Calculated properties

At the r2SCAN meta-GGA level, RhIrAl4 in P4/mmm, #123 shows a lattice constant a of 4.248 Å and a lattice constant c of 5.584 Å.

At the r2SCAN meta-GGA level, substitutional tin on the indium site (site 3 of 3) in Sc4In3N7 in Imm2, #44 (on 1 of 6 sublattice sites) shows a lattice constant a of 3.230 Å, a lattice constant b of 4.575 Å, a lattice constant c of 22.54 Å, a mean distance from the doped site to its 6 nearest neighbours of 2.228 Å and a change in volume per atom of -0.303 %.

According to DFT (PBEsol), Ca4Ag3Bi8 in P-4m2, #115 has a lattice constant a of 4.636 Å and a lattice constant c of 19.04 Å.

At the r2SCAN meta-GGA level, substitutional zirconium on the niobium site in Nb6RhAu in Pm-3, #200 (on 1 of 24 sublattice sites) shows a lattice constant a of 5.193 Å, a mean distance from the doped site to its 14 nearest neighbours of 3.042 Å and a change in volume per atom of 0.660 %.

According to r2SCAN meta-GGA, substitutional sodium on the iron site in CuAl2-type iron distannide (on 1 of 8 sublattice sites) (remark: not the ground state) has a lattice constant a of 6.736 Å, a lattice constant c of 5.421 Å, a mean distance from the doped site to its 10 nearest neighbours of 2.985 Å and a change in volume per atom of 6.055 %.

According to r2SCAN meta-GGA, Pd2AgCu9Sn4 in Pm has a lattice constant a of 4.762 Å, a lattice constant b of 4.389 Å and a lattice constant c of 11.33 Å.

At the r2SCAN meta-GGA level, BaMg6Ga4 in P-6m2, #187 shows a lattice constant a of 7.934 Å and a lattice constant c of 4.479 Å.

At the r2SCAN meta-GGA level, a substitutional iridium atom in alpha-cobalt metal in P63/mmc, #194 (on 1 of 36 sublattice sites) shows a lattice constant a of 2.479 Å, a lattice constant c of 4.032 Å, a mean distance from the doped site to its 12 nearest neighbours of 2.520 Å and a change in volume per atom of 1.433 %.

According to HSE06 hybrid DFT, Ba2TaN3 in C2/c, #15 has a lattice constant a of 6.174 Å, a lattice constant b of 11.84 Å, a lattice constant c of 13.28 Å, a density of 6.812 g/cm³, a mean distance to the nearest neighbour of 2.204 Å and a β of the conventional cell of 91.09 °. In experiments on it, a = 6.13, b = 11.815, c = 13.263 Å (single crystal, X-ray diffraction, on the paper's own axes).

According to r2SCAN meta-GGA, substitutional gallium on the magnesium site (site 1 of 2) in high-pressure clinoenstatite (magnesium metasilicate) in C2/c, #15 (on 1 of 12 sublattice sites) has a lattice constant a of 9.454 Å, a lattice constant b of 8.889 Å, a lattice constant c of 5.005 Å, a mean distance from the doped site to its 6 nearest neighbours of 2.208 Å and a change in volume per atom of 1.679 %.

At the r2SCAN meta-GGA level, Mg2CdZn4O7 in R3m shows a lattice constant a of 3.257 Å and a lattice constant c of 56.56 Å.

According to r2SCAN meta-GGA, Hf2TaTiO8 in C222 has a lattice constant a of 5.594 Å, a lattice constant b of 10.19 Å, a lattice constant c of 5.589 Å, a density of 7.440 g/cm³, a mean distance to the nearest neighbour of 2.005 Å and a mean distance from Hf to its 6 nearest neighbours of 2.065 Å.

At the r2SCAN meta-GGA level, Cs2Te3 in Immm, #71 shows a lattice constant a of 4.456 Å, a lattice constant b of 8.918 Å and a lattice constant c of 11.18 Å.

At the r2SCAN meta-GGA level, substitutional zirconium on the titanium site in Ti3Ir2Sn3 in P-62m, #189 (on 1 of 9 sublattice sites) shows a lattice constant a of 7.447 Å, a lattice constant c of 3.011 Å, a mean distance from the doped site to its 12 nearest neighbours of 2.954 Å and a change in volume per atom of 1.589 %.

At the DFT (PBEsol) level, a (111) film of Rb2ZrBr6 (about 12 Å thick (on the ordered crystal's own axes)) shows a lattice constant a of 7.503 Å, a mean distance to the nearest neighbour of 2.836 Å and a height between the outermost atoms of 9.168 Å.

According to r2SCAN meta-GGA, substitutional carbon on the nitrogen site (next to 6 Ti) in ScTiSnN in P-3m1, #164 (on 1 of 8 sublattice sites) has a lattice constant a of 3.224 Å, a lattice constant c of 13.96 Å, a mean distance from the doped site to its 6 nearest neighbours of 2.142 Å and a change in volume per atom of 0.301 %.